First-principles data

compound; space group; case; theory; result; expt.
ordered Sc0.5In0.5N; No. 166; -; PET-MAD-S 1.6 (machine-learned potential); "elastic constant C44 106.9 GPa; Poisson's ratio (Hill) 0.240; longitudinal acoustic velocity (polycrystalline average) 7.465 km s⁻¹; shear sound speed (polycrystalline) 4.365 km s⁻¹; ΘD (elastic) 631.4 K"; -
LaPtZnGa; No. 160; -; PET-OMAD-S (machine-learned potential); "elastic constant C44 25.92 GPa; Poisson's ratio (Hill) 0.392; longitudinal acoustic velocity (polycrystalline average) 3.502 km s⁻¹; shear sound speed (polycrystalline) 1.474 km s⁻¹; ΘD (elastic) 180.6 K"; -
elemental iron (Fe); No. 225; -; DFT-PBEsol; "elastic constant C44 266.4 GPa; Poisson's ratio (Hill) 0.248; longitudinal acoustic velocity (polycrystalline average) 7.861 km s⁻¹; shear sound speed (polycrystalline) 4.552 km s⁻¹; ΘD (elastic) 698.1 K"; "Fe (Im-3m): longitudinal speed of sound = 5.96 km/s (bulk (plate) velocity); Fe (phase not stated): Debye temperature = 453 K (32 to 95 K, calorimetric, heat capacity Debye fit); Fe (α, Im-3m): Poisson's ratio = 0.28 (293 K), transverse speed of sound = 3.24 km/s (298 K)"
Ce3ZrO8; P4/mmm; -; MACE-MPA-0+D3(BJ) (machine-learned potential); "elastic constant C44 44.93 GPa; Poisson's ratio (Hill) 0.342; longitudinal acoustic velocity (polycrystalline average) 6.520 km s⁻¹; shear sound speed (polycrystalline) 3.197 km s⁻¹; ΘD (elastic) 457.2 K"; -
ordered GeS0.5Se0.5; No. 166; -; DFT-PBE; "elastic constant C44 61.90 GPa; Poisson's ratio (Hill) 0.198; longitudinal acoustic velocity (polycrystalline average) 4.947 km s⁻¹; shear sound speed (polycrystalline) 3.036 km s⁻¹; ΘD (elastic) 359.6 K"; -
4H-Ge; P63/mmc; started as P63/mmc; Tersoff (force field); "elastic constant C44 53.63 GPa; Poisson's ratio (Hill) 0.195; Vickers hardness HV from an empirical formula 8.769 GPa; longitudinal acoustic velocity (polycrystalline average) 5.362 km s⁻¹; shear sound speed (polycrystalline) 3.301 km s⁻¹; ΘD (elastic) 383.4 K"; Ge (Fd-3m): Poisson's ratio = 0.28, microindentation hardness = 800 kgf/mm² (single crystal), longitudinal speed of sound = 5.32 km/s, transverse speed of sound = 3.18 km/s (298 K, quasi-isotropic), Debye temperature = 374 K (compiled low-temperature limit)
ZnCd2S2Se; P3m1; -; MACE-MPA-0 (machine-learned potential); "elastic constant C44 14.38 GPa; Poisson's ratio (Hill) 0.350; longitudinal acoustic velocity (polycrystalline average) 3.976 km s⁻¹; shear sound speed (polycrystalline) 1.908 km s⁻¹; ΘD (elastic) 217.1 K"; -
TiCoCl6; No. 146; -; rVV10; "elastic constant C44 6.52 GPa; highest spin moment of any atom 2.466 μB; Poisson's ratio (Hill) 0.270"; -